Calculated properties

r2SCAN+rVV10 predicts that ordered Al0.5Ga0.5N in No. 156 ((11-20) in-plane biaxial strain of -1%) has a volume of 10.7 Å³/atom.

GGA-PBEsol gives FeZn13 in C2/m (+1.6% biaxial strain in the (001) plane) a volume of 14.0 Å³/atom. As measured, unstrained FeZn13 (C2/m) has a volume of 14.66 Å³/atom (293 K, diffraction).